DFT results

Task: estimate the optB88-vdW result for Se substituting for O (next to 2 Ir) in Y2Ir2O7 (Fd-3m) (1 in 28) (remark: doubtful: it includes the strain energy of another functional's geometry).
Answer: energy of substitution 5.08 eV

Experimentally, Zn3MgO4 (alloy, P63mc) has a band gap of 3.83 eV (film, optical absorption).
Task: estimate the GW (G₀W₀@r²SCAN) result for a Sn_Zn center (site 2 of 2) in Zn3MgO4 (Cmmm, orthorhombic) (1 in 12).
Answer: calculated largest energy gap near the Fermi level 1.711 eV and calculated energy gap between occupied and unoccupied states 1.711 eV

Q: What does PET-OMat-S (machine-learned potential) give for a Ti_Hf center (next to 2 S and 4 Se) in a sheet of Zr3Hf2S7Se3 (1 in 4)?
A: The energy of substitution is 0.88 eV.

Task: estimate the r2SCAN result for S substituting for Te in Y8GeTe3Se3 (R-3m) (1 in 6).
Answer: electronic density of states near the Fermi level (within about 0.4 eV) 0.432 states/eV per atom

Task: estimate the LDA result for the (110) surface of MgPdAuZn (F-43m) (6.6 Å film) (remark: doubtful: it includes the strain energy of another functional's geometry).
Answer: E_surf 1.24 J m⁻²

Task: estimate the mBEEF result for a neutral Li_i center in GaIn6YN8 (P-42m, tetragonal) (32-atom cell, from the pure elements) (remark: doubtful: it includes the strain energy of another functional's geometry).
Answer: formation energy -0.04 eV

Task: estimate the PBEsol result for a (010) film of Y2CuTe (about 11 Å thick (on the ordered crystal's own axes), with S for the outermost Te).
Answer: calculated VBM–CBM gap 0.00 eV

Q: What does HISS give for the (101) surface of Y2Sc4Sn3O2 (I4/mmm) (4.3 Å film)?
A: The WF is 2.96 eV.

Q: What does r²SCAN+D3(BJ) give for a neutral Va_Nb center in Nb2TiK3O9 (P-3m1, trigonal) (30-atom cell)?
A: The electronic density of states near the Fermi level (within about 0.4 eV) is 0.351 states/eV per atom.

Task: estimate the r2SCAN result for a neutral O vacancy in AcOCl (P4/nmm) (24-atom cell).
Answer: mean outward displacement of first-shell atoms from the defect site 0.046 Å and max. displacement of host atoms 0.046 Å

Q: What does GAM give for PtRhLa2P2 (P-6m2, hexagonal)?
A: The calculated VBM–CBM gap is 0.00 eV.

Task: estimate the HSE06 result for the (11-20) surface plane of PtNi (P3m1, trigonal) (8.0 Å film) (remark: doubtful: it includes the strain energy of another functional's geometry).
Answer: E_surf 1.94 J m⁻²

Q: What does vdW-DF-cx give for a La_Sr center (12-fold site) in In11Sr3 (C2/m, monoclinic) (1 in 6) (remark: doubtful: it includes the strain energy of another functional's geometry)?
A: The energy of substitution is 0.10 eV.

Q: What does LDA give for body-centered cubic niobium?
A: The electronic density of states near the Fermi level (within about 0.4 eV) is 1.390 states/eV per atom.

Task: estimate the LDA result for the (100) surface plane of Pb4S2SeTe (C2/m, monoclinic) (7.0 Å film) (remark: doubtful: it includes the strain energy of another functional's geometry).
Answer: E_surf 0.80 J m⁻²

Task: estimate the LDA result for a neutral Va_Li center (site 2 of 3) in BiLi3O4 (P2/c, monoclinic) (32-atom cell).
Answer: cell spin magnetic moment 1 μ_B and maximum site-projected spin moment 0.147 μ_B